DFT results

According to EAM (force field), Fe3CoPt4 in C2/m (-0.5% uniaxial strain along [001]) has a strain energy of 0.137 meV per atom and a stress along the uniaxial loading direction (positive for tension) of -0.733 GPa.
At the PET-MAD-S 1.6 (machine-learned potential) level, TaW7 in C2/m (-2.25% biaxial strain in the (001) plane, other dimensions held) shows a strain energy of 27.57 meV per atom and a ⟨σ_∥⟩ (tension positive) of -12.83 GPa.
At the DFT-PBEsol level, K2NiF4-type Ca2GeO4 in I4/mmm (at 5 GPa) shows a relative change in volume ΔV/V_0 of -3.121 %.
At the rSCAN level, orthorhombic NbPO5 in Pnma, #62 (remark: doubtful: it includes the strain energy of another functional's geometry) shows an E_f of -2.77 eV atom⁻¹.
At the DFT-PBE level, wurtzite SiGe in P63mc, #186 (-1.5% strain applied along the [11-20] axis) shows a wavenumber of the lowest-lying optical phonon at the Brillouin zone centre (negative if imaginary) of 69.10 cm⁻¹.
At the DFT-PBEsol level, Ge5Si2C in P3m1, #156 (+3% strain applied along the [11-20] axis) shows a cell length a of 3.785 Å, a cell parameter along the c axis of 12.48 Å, a density ρ of 4.538 g/cm^3, a mean nearest-neighbour (NN) spacing of 2.258 Å, a shortest C nearest-neighbour distance of 2.015 Å and a longest C–neighbour distance in the first coordination sphere of 2.303 Å.
At the DFT-PBEsol level, CuAgCo in Imm2, #44 (at 3 GPa) shows a cell length a of 2.625 Å, a lattice constant b of 3.548 Å, a cell parameter along the c axis of 8.180 Å, a density ρ of 10.04 g/cm^3 and a mean nearest-neighbour (NN) spacing of 2.546 Å.
At the DFT-PBEsol level, Ag3KSe2 in C2/m, #12 ((010) plane strained biaxially by +0.8%) shows a calculated VBM–CBM gap of 0.00 eV. Measurements on unstrained Ag3KSe2 (C2/m) find an optical gap of 1.0 eV (roughly, an indirect gap, at an unstated temperature, by UV–vis spectroscopy).
At the DFT-PBEsol level, Ga6Se7 in P21/m, #11 ((001) plane strained biaxially by +0.5%) shows an average volume per atom of 21.2 Å³/atom.
At the PBE+D3(BJ) level, NbLuSe6 in Pm, #6 (at 2 GPa) shows a DOS near E_F (about ±0.2 eV) of 0.244 states/eV per atom.
According to DFT-PBE, a sheet of HfTeSe2 (on the lattice of HfTeS2) (remark: doubtful) has a workfunction of 4.42 eV.
According to HSE06@PBE, Mo4S4Se3Te in Pm, #6 has a calculated VBM–CBM gap of 1.25 eV.